Formula	Space group	Functional	Result	measured
Mg₅Ag₄Zn₂	P1̄	r²SCAN	average Mg Bader charge 1.50 e; average Ag Bader charge -1.55 e; average Zn Bader charge -0.65 e	-
(H₃O)Cr(H₅O₂)F₅·2H₂O	Pc	HSE	magnitude of the largest Cr magnetic moment within atomic spheres 2.41 Bohr magnetons	-
CeCrSbO₆	P3̄1c	HSE	calculated band gap 2.52 eV	-
stannite copper cadmium germanium selenide	-	HSE	calculated minimum direct band gap 0.85 eV; calculated band gap with SOC 0.78 eV; calculated smallest same-k valence-to-conduction gap with SOC 0.78 eV	band gap = 1.2 eV (tetragonal stannite, single crystal, 300 K, optical absorption), band gap = 1.29 eV (α, stannite type)
Hf₄SiC₂	Cmcm	r²SCAN	enthalpy of formation -0.90 eV/atom	-
TiV₅Mo₆	Immm	r²SCAN	B_0 225 GPa	-
Bi14MoO24	I4/m	HSE	calculated minimum direct band gap 0.67 eV; calculated band gap with SOC 0.64 eV; calculated smallest same-k valence-to-conduction gap with SOC 0.69 eV	-
Ba₂CuGa	P2₁/m	r²SCAN	Ba 5p orbital occupancy per atom 6.0; occupied Ba 5p band center relative to the Fermi level -14.23 eV; Cu 3d orbital occupancy per atom 9.8; occupied Cu 3d band center relative to the Fermi level -2.82 eV; Ga 4s orbital occupancy per atom 1.6; occupied Ga 4s band center relative to the Fermi level -5.86 eV	-
C₁₂H₆O₂S₂	P2₁/c	r2SCAN+rVV10	B_0 14 GPa	-
orthorhombic sulfate of potash	-	r²SCAN	average K Bader charge 0.89 e; average S Bader charge 4.05 e; average O Bader charge -1.45 e	-
EuTl2Sn	Cmcm	r²SCAN	DOS at E_F with SOC 0.56 per eV per atom	-
Rb3LiCd2F9	P-3m1	r²SCAN	average cadmium spin moment with its induced spin polarisation included 0.17 Bohr magnetons	-
Hf₂MnRh	P4/mmm	r²SCAN	rigidity modulus 86.8 GPa; Young's modulus (Y) 225 GPa; Poisson's ratio (μ) 0.30; calculated density 13.1 g/cm^3; bulk modulus B 186 GPa; universal elastic anisotropy (A_U) 0.22	-
AlBr₃·6H₂O	R3̄c	r2SCAN+rVV10	principal EFG component V_zz at the Al site 0.086 ×10²¹ V/m²; asymmetry parameter of the electric field gradient at Al 0.00; abs(C_Q) for Al 0.304 MHz; position of the highest-frequency peak in the aluminum NQR spectrum 0.091 MHz; principal EFG component V_zz at the O site -14.9 ×10²¹ V/m²; asymmetry parameter of the electric field gradient at O 0.51	-
NaBaVO₄ (sodium barium orthovanadate)	Cmcm	r2SCAN + SOC	r2SCAN gap with SOC 3.79 eV	-
CsNa₂Cd₂F₇	I4/mmm	r²SCAN	Cs 5p orbital occupancy per atom 6.0; occupied Cs 5p band centre relative to the VBM -5.30 eV; Cd 4d orbital occupancy per atom 9.9; occupied Cd 4d band centre relative to the VBM -5.22 eV; F 2p orbital occupancy per atom 5.8; occupied F 2p band centre relative to the VBM -1.81 eV	-
Hg₃GaI	P1	r2SCAN+rVV10	occupied I 5p band center relative to the Fermi level -2.91 eV	-
K₄FeNp₃O₁₂	Im3̄m	r²SCAN	enthalpy of formation -2.66 eV/atom	-
RaPbI₄	C2/m	r2SCAN+rVV10 shifted to the HSE06 gap	RI (long-wavelength limit) 2.12; ε_inf 4.49; index of refraction at 589 nm 2.23; long-wavelength refractive-index anisotropy 0.076; optical birefringence at 589 nm 0.095; Abbe's number 13	-
Sr₂NiIr₃As₄	P4̄m2	r²SCAN	enthalpy of formation -0.65 eV/atom	-
Ni₅Rh₄	I4/mmm	r²SCAN	PDOS(E_F) of nickel 3d orbitals per eV per atom of Ni 0.78; PDOS(E_F) of rhodium 4d orbitals per eV per atom of Rh 0.91	-
Cm₂CF₂	P3̄m1	r²SCAN	valence-band hole effective mass within the ab plane 1.4 m_e	-
LiSr2PuO6	P21/c	r2SCAN+U	magnetic moment 0.00 μB/atom	-
La₈RuIr₅	I4̄	r²SCAN	DOS at E_F with SOC 0.60 per eV per atom; E_coh (SOC) 5.54 eV/atom	-